PBEsol run on (100)-oriented α-plumbic oxide surface [Pbcn], 7.6 Å thick film finished: surface energy γ = 1.2 J m⁻²
PBEsol run on NbMoN₂ [Pmm2], neutral nitrogen interstitial, 32 atoms per supercell, pure elements as reference (remark: doubtful: it includes the strain energy of another functional's geometry) finished: energy of formation = 2.9 eV
PBE+D3 run on LaGaO3 [Imma] finished: V/N = 12 Å³/atom [measured: LaGaO3 (Pnma): volume = 11.78 Å³/atom (diffraction)]
PBE run on (100)-oriented Al₃B₂P₅ surface [Imm2], 7.2 Å thick film finished: surface energy γ = 0.8 J m⁻²
r2SCAN run on Ge₂Sn₃ [C2/m], bismuth incorporated on the germanium sublattice (site 1 of 2), 1/12 substitution finished: electronic DOS in a window of about ±0.4 eV centered on the Fermi energy = 0.176 states/eV per atom
GFN1-xTB (tight binding) run on NbWSe₄ [P6̄m2], indium incorporated on the tungsten sublattice, 1/4 substitution (remark: doubtful: it relaxed to a cell whose proportions differ from the given one's by over 8%) finished: electronic DOS in a window of about ±0.4 eV centered on the Fermi energy = 0.793 states/eV per atom
SevenNet-l3i5 (machine-learned potential) run on (112̄0)-oriented HfNbC₂ surface [P6̄m2], 4.8 Å thick film finished: surface energy γ = 2.9 J m⁻²
PBE0@PBE run on (112̄0)-oriented In₂GaP₃ surface [P3m1], 8.1 Å thick film finished: E_vac − E_CBM = 3.4 eV
BLYP run on WP₂ (tungsten diphosphide) [Cmc2₁] finished: enthalpy of formation = -0.2 eV atom⁻¹
rev-vdW-DF2 run on Zr₂SSe₃ [P3m1], bromine incorporated on the selenium sublattice (site 2 of 3), 1/12 substitution finished: lattice parameter along the a axis = 3.729 Å, lattice parameter c = 12.20 Å, mean distance between the dopant and its 3 nearest neighbours = 2.804 Å, change in cell volume per atom = -0.114 %
SCAN run on 2H β-gallium monoselenide, two-dimensional crystal, 2-layer finished: E_vac − E_CBM = 3.8 eV [measured: GaSe (phase not stated): electron affinity = 3.35 eV]
HSE06 run on (100)-oriented KLaTiO₄ surface [P4/nmm], 7.6 Å thick film finished: theoretical band-gap energy = 4.4 eV [measured: bulk KLaTiO4 (P4/nmm): band gap = 4.09 eV (powder)]
PET-MAD-S 1.6 (machine-learned potential) run on Ba₂CaF₆ [P3̄m1] finished: polycrystalline shear modulus in the Voigt-Reuss-Hill approximation = 25.27 GPa, Hill Young's modulus E_H = 67.15 GPa, stiffness matrix element C11 = 93.29 GPa, stiffness matrix element C12 = 53.21 GPa, stiffness matrix element C13 = 46.62 GPa, stiffness matrix element C33 = 108.8 GPa
MACE-MPA-0 (machine-learned potential) run on hexagonal tungsten monocarbide, neutral carbon vacancy, -3% biaxial (0001) strain, 36-atom supercell, C-rich conditions finished: energy of formation = 1.6 eV
PBE run on Al4As3P [P-43m] finished: calculated density = 3.299 g/cm3, mean NN distance = 2.436 Å, lattice parameter along the a axis = 5.678 Å, average distance d_avg from P to the 4 nearest atoms = 2.414 Å, average distance d_avg from As to the 4 nearest atoms = 2.474 Å
PBE run on InGaSb₂ [P3m1] (remark: doubtful: it includes the strain energy of another functional's geometry) finished: enthalpy of formation = -0.1 eV atom⁻¹